First-principles data

Sc3MoO6 [R-3] was studied in r2SCAN+U, where its bulk modulus K equals 185 GPa.

Within r2SCAN, for the best-conducting or the mean polarisation, BaGaBi2 [Cmcm] (remark: above a zero of ε1 at 1.62 eV that is too damped to count) is found to have a lowest plasmon energy ħω_p (highest-conductivity or averaged polarization) of 11.00 eV.

Within r²SCAN, AlZn₂CuS₄ [I4̄2m] is found to have a theoretical bandgap of 2.19 eV.

Within HSE06+D3, (NH4)2HgCl4 [Cmce] is found to have an enthalpy of formation of -0.71 eV atom⁻¹.

The (10-10) surface of Co3N [P6322] was studied in r²SCAN, where its surface formation energy equals 1.81 J m-2.

Within r2SCAN+rVV10, Ta₃BiO₉ [Pnma] is found to have a mean atomic volume of 12.0 Å³/atom.

Bi₂Ba₅O₂ [P4/mmm] was studied in HSE06, where its theoretical minimum direct band gap equals 0.72 eV.

Within r²SCAN, Sc3Mg2Tc [Cmmm] is found to have a modulus of rigidity of 31 GPa and a Young's modulus of 81 GPa.

Ca₂SrLi₄Si₂N₆ [C2/m] was studied in HSE06, where its theoretical minimum direct band gap equals 3.46 eV and its theoretical band gap with SOC equals 3.39 eV.

Within r²SCAN, tetragonal MoB is found to have a modulus of rigidity of 218 GPa and a Young's modulus of 534 GPa. When it is measured, the Young's modulus is 345 GPa (α, 298 K).

Within r²SCAN, RuCu2Ga7 [P4/mnc] is found to have a crystallographic density D_x of 7.76 g/cc, an energy relative to competing phases of 42 meV atom⁻¹, an energy of cohesion of 3.57 eV atom⁻¹ and a density of states at the Fermi level of 0.25 per eV per atom.

Within Boltzmann equation in r2SCAN+rVV10, Zr2N2S [P63/mmc] is found to have a relative coherence contribution to the lattice thermal conductivity at 300 K (BTE, r2SCAN) of 0.61 %, a ratio of maximum to minimum directional lattice thermal conductivity at 300 K from the Boltzmann transport equation with the r2SCAN functional of 1.85, a worst-direction phonon thermal conductivity k_ph at 300 K (Boltzmann transport, r2SCAN) of 13.18 W/(m K), a r2SCAN BTE mode-averaged phonon linewidth normalized by frequency at 300 K of 0.75 % and a Tr(κ_L)/3 at 300 K from DFT (r2SCAN) and the Boltzmann transport equation of 20.68 W/(m K).

Within r²SCAN, ZnMgSi₂P₄ [I4̄] is found to have a mean atomic volume of 19.9 Å³/atom.

Within an index that was given by hand, Zn₃Ir₂La₃ [Cmcm] (gap: HSE06, wavelength: 365, period: 100, width: 30, height: 150) (remark: with an index that was given by hand) is found to have a wire grid polarizer contrast ratio at 365 nm of 28.9 dB, a wire-grid polarizer transmittance at 365 nm of 65 %, a n (film, λ = 365 nm) of 2.80 and an extinction coefficient κ of the film at a wavelength of 365 nm of 2.20.

Zr6N5 [C2/m] was studied in r²SCAN, where its crystallographic density D_x equals 7.06 g/cc, its energy relative to competing phases equals 0 meV atom⁻¹, its energy of cohesion equals 7.08 eV atom⁻¹ and its density of states at the Fermi level equals 0.38 per eV per atom.

Within HSE06, Zn₃LuP₃ [P6₃/mmc] (remark: without LO-TO splitting) is found to have a highest phonon wavenumber at q = 0 (without LO–TO splitting) of 369 1/cm.

A (101)-oriented surface of GaCaP [Pnma] was studied in r²SCAN, where its electron work function equals 3.02 eV.

Within r²SCAN, Sc₄BiTe₃ [I4/mmm] is found to have a modulus of rigidity of 35 GPa and a Young's modulus of 89 GPa.

Within r2SCAN, with independent particles, CaCdSn [P-62m] is found to have an extinction coefficient κ of the film at a wavelength of 193 nm of 1.81 and a n (film, λ = 193 nm) of 0.83.

Within r2SCAN+U, WV₂O₆ [P4₂/mnm] is found to have a net spin moment of 0.00 μB per atom.

Pb₆Te₅ [C2/m] (spin polarization neglected) was studied in r2SCAN+rVV10, where its mean atomic volume equals 34.8 Å³/atom.

Re₄Ca₃Ge₄ [I4̄3m] was studied in PBEsol, where its bulk modulus K equals 114 GPa.

Within r2SCAN+U, MoP₂O₇ [C2] is found to have a mean atomic volume of 12.1 Å³/atom. Experimentally, MoP2O7 (Pa-3) has a volume of 12.53 Å³/atom (diffraction).

Within HSE06 with independent particles, at long wavelengths, Ti₂PbO₆ [P3̄1m] is found to have a static birefringence Δn (HSE06, IPA) of 0.090 and a HSE06 independent-particle refractive index in the long-wavelength limit of 2.31.